Computed values

crystal, space group, case, functional, least direct gap by G0W0 from r2SCAN [eV], excess of the least direct gap over the band gap by G0W0 from r2SCAN [eV], measured
LiTlPo, Pnma, start: r²SCAN, G₀W₀@r2SCAN, 1.48, 0.36, -
LiBO₂ (lithium metaborate), Cc, -, G₀W₀@r2SCAN, 12.04, 0.28, LiBO2 (P21/c): optical gap = 7.56 eV (vacuum-UV transmission cutoff)